{"formula": "c-Zr3N4", "sg": "I-43d, cubic", "xc": "DFT-LDA", "V/N [A^3/atom]": 10.6, "observed": "volume 10.94 Å³/atom (diffraction)"}
{"formula": "HfTiTe4", "sg": "Imm2", "xc": "r²SCAN", "remark": "doubtful: the result may have an error that comes from the set-up or the analysis", "d_avg (Te site to first-shell neighbours) [angstrom]": 2.810}